Benchmark for CaIr2B2 (Fddd)

### Volume
| source | value | notes |
|---|---|---|
| lab | 14.59 Å³/atom | diffraction |
| SevenNet-0 (machine-learned potential) | 14.91 Å³/atom | calculated |
| r²SCAN | 14.65 Å³/atom | calculated |
| HSE | 14.54 Å³/atom | calculated |
| MACE-MPA-0 (machine-learned potential) | 15.07 Å³/atom | calculated |
| r²SCAN+SOC | 14.62 Å³/atom | calculated |
| GGA-PBE | 14.86 Å³/atom | calculated |
| GGA-PBEsol | 14.47 Å³/atom | calculated |
| r²SCAN+rVV10 | 14.54 Å³/atom | calculated |
| HSE12s | 14.45 Å³/atom | calculated |